- YAlGe (P-62m): PET-OMat-S (machine-learned potential) volume 20.6 Å³/atom [measured: YAlGe (Cmcm): volume = 20.31 Å³/atom (diffraction)]
- Ni<sub>2</sub>SnO<sub>4</sub> (Fd-3m), at the lattice parameters of Ni<sub>2</sub>GeO<sub>4</sub>: HSE06 hybrid DFT largest spin moment on one atom 1.712 μB
- SrLu<sub>2</sub>S<sub>2</sub>H<sub>4</sub> (I4/mmm), uniaxially strained by +1% along [100]: DFT (PBEsol) energy relative to the unstrained cell 0.631 meV/atom, uniaxial stress, positive in tension 1.434 GPa
- Cu<sub>2</sub>CdTiS<sub>4</sub> (I-42m), -1.5% strain along the [100] axis, no transverse cell relaxation: r2SCAN meta-GGA (remark: doubtful) static dielectric constant 13.0
- W2MoPt (P4/mmm): DFT-LDA density of states within about 0.2 eV of the Fermi level 0.778 states/eV per atom
- CsRb<sub>3</sub>H<sub>4</sub>Po<sub>4</sub> (Imm2): GAM density of states within about 0.4 eV of the Fermi level 0.543 states/eV per atom
- Cs<sub>3</sub>LuBrCl<sub>5</sub> (P1): r2SCAN meta-GGA density 3.580 g/cm³, mean distance to the nearest neighbour 2.857 Å, lattice constant a 7.620 Å, lattice constant b 7.755 Å, lattice constant c 8.404 Å, mean distance from the Cs site to its first shell of neighbours 3.580 Å
- K<sub>5</sub>RbAu<sub>4</sub>BrCl (Imm2): DFT (PBEsol) volume 29.5 Å³/atom
- Li<sub>2</sub>MgCl<sub>4</sub> (Cmmm): PBEsol+D3(BJ) electron effective mass 0.40 m_e
- Sr<sub>6</sub>Al<sub>4</sub>AsP<sub>7</sub> (P1): DFT-LDA hole mass (harmonic mean over directions) 0.349 m_e
- Cu<sub>6</sub>AsN (Fm-3m): HSE06 hybrid DFT formation energy 0.23 eV/atom
- SrTiF<sub>6</sub> (R-3m): PBEsol+U elastic constant C33 119.8 GPa, elastic constant C44 17.36 GPa, Poisson's ratio (Hill average) 0.398, longitudinal speed of sound in a polycrystal 4.496 km/s, transverse speed of sound in a polycrystal 1.853 km/s, elastic Debye temperature 266.0 K
- PbZn<sub>4</sub>Te<sub>2</sub>Se<sub>3</sub> (Cm), at the lattice parameters of PbCd<sub>4</sub>Te<sub>2</sub>Se<sub>3</sub>: r2SCAN meta-GGA computed smallest direct gap 1.606 eV
- GaBr<sub>2</sub>I (C2/m), external pressure of 1 GPa: HSE06+D3 (remark: without LO-TO splitting) highest zone-center phonon 316 cm-1
- Al<sub>3</sub>C (R-3m): LDA (VWN) density of states within about 0.2 eV of the Fermi level 0.243 states/eV per atom, mean Fermi velocity 8.618 10⁵ m/s
- AgCuAl<sub>6</sub> (Fm-3m): EAM (force field) shear modulus (Hill average) 35.90 GPa, Young's modulus (Hill average) 96.74 GPa, elastic constant C11 140.9 GPa, elastic constant C12 87.84 GPa, elastic constant C44 43.94 GPa, Poisson's ratio (Hill average) 0.347
- Ga5PAs2Sb2 (R3m): DFT (PBEsol) lowest optical phonon at the zone centre (negative if imaginary) 35.05 cm⁻¹, mean lattice thermal conductivity at 300 K 16.36 W/(m K), lattice thermal conductivity across the c axis at 300 K 18.66 W/(m K), mean lattice thermal conductivity at 300 K with a single isotope of each element 16.67 W/(m K)
- CdMg<sub>2</sub>SeTe<sub>2</sub> (I-4m2): DFT (PBEsol) bulk modulus 41 GPa
- TiCuGe (P-62m), at the lattice parameters of TiPdGe: DFT (PBEsol) (remark: doubtful) resistivity from phonons at 300 K (in the basal plane) 223.4 μΩ cm, resistivity from phonons at 300 K (along c) 83.58 μΩ cm, electron-phonon coupling constant λ 0.524, electrons' mean free path at 300 K 1.730 nm
- L21 TiCo<sub>2</sub>Al, uniaxially strained by +2% along [110]: r2SCAN meta-GGA lowest optical phonon at the zone centre (negative if imaginary) 223.8 cm⁻¹
- Al<sub>3</sub>GaSiO<sub>8</sub> (Cm): r2SCAN+D3(BJ)-ATM electron effective mass 0.39 m_e
- PbSnSe2 (P4/mmm): rVV10 volume 29.7 Å³/atom
- CoCu<sub>5</sub> (C2/m): DFT (PBEsol) magnetic moment 0.24 μB/atom
- Cd<sub>2</sub>Zn<sub>3</sub>S<sub>4</sub>Se (I-4m2), at the lattice parameters of Mg<sub>2</sub>Zn<sub>3</sub>S<sub>4</sub>Se: r2SCAN meta-GGA lowest optical phonon at the zone centre (negative if imaginary) 26.83 cm⁻¹, mean electronic relative permittivity 5.719, long-wavelength refractive index (mean over directions) 2.392
- Cs<sub>2</sub>Cu<sub>2</sub>Cl<sub>2</sub>IBr (Amm2): HSE06 hybrid DFT lowest optical phonon at the zone centre (negative if imaginary) 36.59 cm⁻¹
- ZnSiN<sub>2</sub> (P3m1), uniaxially strained by +1.5% along [11-20]: r2SCAN meta-GGA mean transverse strain -0.368 %
- Al<sub>3</sub>PAs<sub>2</sub> (P3m1): DFT (PBEsol) elastic constant C13 40.71 GPa, elastic constant C33 149.3 GPa, elastic constant C44 36.68 GPa, Poisson's ratio (Hill average) 0.271, Vickers hardness (empirical estimate) 6.290 GPa, longitudinal speed of sound in a polycrystal 6.348 km/s
- Zn<sub>6</sub>S<sub>5</sub>Te (Cm), +2% strain along the [010] axis, no transverse cell relaxation: HSE06 hybrid DFT computed smallest direct gap 1.873 eV, energy relative to the unstrained cell 3.097 meV/atom, uniaxial stress, positive in tension 2.284 GPa
- Zr<sub>2</sub>Si (I4/mcm): optB88-vdW volume 19.6 Å³/atom [measured: volume = 19.29 Å³/atom (diffraction)]
- NaTlBa2Br6 (R3): WC formation energy -1.99 eV/atom
- Ag<sub>4</sub>CuAl<sub>5</sub> (P4/mmm), at the lattice parameters of Ru<sub>4</sub>CuAl<sub>5</sub>: AM05 density of states within about 0.2 eV of the Fermi level 0.295 states/eV per atom
- Cs<sub>2</sub>PuCl<sub>6</sub> (P-3m1): DFT (PBEsol) lowest optical phonon at the zone centre (negative if imaginary) 38.39 cm⁻¹